Calculated properties

When unstrained CsBiF6 (R-3) is measured, the volume is 18.78 Å³/atom (diffraction). With DFT-PBE, we obtain for cesium hexafluorobismuthate (CsBiF6) (space group R-3) (under biaxial strain of -0.5% in the (0001) plane) a volume of 20.6 Å³ per atom.
Calculations on WSiC2 (space group P6_3mc) (under biaxial strain of -1% in the (11-20) plane) with PET-OMat-S (machine-learned potential) yield an energy relative to the unstrained cell of 3.036 meV/atom and a mean in-plane stress, positive in tension of -3.971 GPa.
Calculations on WMo3S2Se6 (space group Cm) (under biaxial strain of -3% in the (100) plane) with PBE+D3(BJ) (remark: doubtful) yield a mean electron effective mass of 0.44 electron masses.
Calculations on ordered Sn0.5Si0.5O2 (space group P-42_1m) with PET-MAD-S 1.6+D3(BJ) (machine-learned potential) yield a bulk modulus of 244 GPa.
With PET-OMat-S (machine-learned potential), we obtain for ordered W0.5Mo0.5Si2 (space group P2) a formation energy of -0.36 eV per atom.
Experiment gives SrAg2Si2 (I4/mmm) a volume of 20.11 Å³/atom (diffraction). Calculations on SrAg2Si2 (space group I4/mmm) with DFT-PBEsol yield a volume of 19.5 Å³ per atom.
With GFN1-xTB (tight binding), we obtain for In3GaAlN5 (space group R3m) a bulk modulus of 84 GPa.
Calculations on Li2MoO4 (space group Fd-3m) with DFT-PBEsol (remark: without LO-TO splitting) yield a highest zone-center phonon frequency of 891 cm⁻¹.
Calculations on NaZrS2 (space group R3m) with DFT-PBE (remark: without LO-TO splitting) yield a highest zone-center phonon frequency of 329 cm⁻¹.
As measured, SiC (6H, P63mc) has a hole mass of 1 m_e (p-type, Hall measurements). With GFN1-xTB (tight binding), we obtain for 8H-SiC (space group P63mc) a hole mass (harmonic mean over directions) of 0.922 m_e.
Calculations on ordered Sn0.25Si0.75O2 (space group Imm2) with SevenNet-l3i5 (machine-learned potential) yield a volume of 9.1 Å³ per atom.
Calculations on TaNbRu5Pt (space group Pmm2) (under biaxial strain of -3% in the (001) plane, other dimensions fixed) with DFT-PBE yield a density of states within about 0.2 eV of the Fermi level of 0.927 states/eV per atom, an energy relative to the unstrained cell of 57.84 meV/atom and a mean in-plane stress, positive in tension of -21.81 GPa.
With DFT-PBE, we obtain for CoTl3 (space group P4_2/mnm) a density of states within about 0.4 eV of the Fermi level of 0.552 states/eV per atom, a spin polarisation near the Fermi level of -4.37 % and a largest spin moment on one atom of 0.992 μB.
Calculations on HfSiC2 (space group P6_3mc) with DFT-PBE (remark: doubtful) yield a lattice constant c of 10.85 Å.
Calculations on sodium thioarsenate (Na3AsS4) (space group P-42_1c) (using the Na3AsSe4 cell parameters) with DFT-PBEsol yield a hole mass (harmonic mean over directions) of 1.234 m_e.
Experimentally, MoSSe (Janus 2H-type monolayer, P3m1) has a highest zone-centre phonon of 441 cm⁻¹ (monolayer, 298 K, Raman). Calculations on bulk Janus 3R-MoSSe (under biaxial strain of +2% in the (0001) plane) with PBE+D3(BJ) (remark: without LO-TO splitting) yield a highest zone-center phonon frequency of 426 cm⁻¹.
Calculations on Sn2SiGe3 (space group P3m1) (under biaxial strain of +0.75% in the (0001) plane) with vdW-DF yield a calculated band gap of 0.00 eV.
With DFT-PBEsol, we obtain for ErCoAuB2 (space group I-4m2) a formation energy of -0.27 eV per atom.
Calculations on TaNbSb2O10 (space group Pm) (under biaxial strain of +2.4% in the (001) plane) with DFT-PBEsol yield a mean electron effective mass of 0.38 electron masses.
With DFT-PBE, we obtain for Sc2InAl2N5 (space group R-3m) ([11-20]–[1-100] shear strain: +1.5%) a mean distance to the nearest neighbour of 2.154 Å, a shortest distance from N to its first shell of neighbours of 2.091 Å and a longest distance from N to its first shell of neighbours of 2.315 Å.
With HSEsol, we obtain for GeSi2O6 (space group C2) (under biaxial strain of +3% in the (001) plane) a calculated smallest direct gap of 6.515 eV.
With PET-OMat-S (machine-learned potential), we obtain for V2NbMoO8 (space group Pm) (remark: doubtful: it relaxed to a cell whose proportions differ from the given one's by over 8%; without LO-TO splitting) a highest zone-center phonon frequency of 739 cm⁻¹.
Calculations on InGaAlN3 (space group P3m1) with DFT-PBEsol yield a lowest optical phonon at the zone centre (negative if imaginary) of 91.99 cm⁻¹.
With DFT-PBEsol, we obtain for Zn2As2O7 (space group C2/m) (+1% biaxial strain in the (010) plane) a hole mass (harmonic mean over directions) of 1.840 m_e, an energy relative to the unstrained cell of 0.942 meV/atom and a mean in-plane stress, positive in tension of 1.440 GPa.
Calculations on Co3NiSi8 (space group C2/m) (-0.5% uniaxial strain parallel to [010]) with DFT (r2SCAN) yield a volume of 12.5 Å³ per atom.
With r2SCAN+D3(BJ), we obtain for In2Al2SbPAs2 (space group P1) (P1-ordered, unlike-pair fraction 56%) (remark: doubtful: it includes the strain energy of another functional's geometry) a formation energy of -0.39 eV per atom.
Measurements on unstrained MnAlGe (Cu2Sb type, P4/nmm) find a saturation moment per atom of 0.567 μB. Calculations on Cu2Sb-type MnAlGe (space group P4/nmm) (-2% uniaxial strain along [001]) with DFT-PBEsol yield a net magnetic moment of 0.56 μB per atom.
With PET-OMat-S (machine-learned potential), we obtain for GeSi2N4 (space group P2_1/m) a volume of 11.3 Å³ per atom.
Calculations on Mg2HfGeO6 (space group R3) with AM05 yield a formation energy of -2.62 eV per atom.
With SevenNet-0 (machine-learned potential), we obtain for GeBi2S2Te2 (space group I-4m2) a formation energy of -0.14 eV per atom.
With MACE-MPA-0 (machine-learned potential), we obtain for Li2ZnHfH8 (space group P-1) (at 5 GPa) a volume of 8.5 Å³ per atom.
Calculations on a sheet of GaTe with DFT-PBEsol (remark: without LO-TO splitting) yield a highest zone-center phonon frequency of 283 cm⁻¹.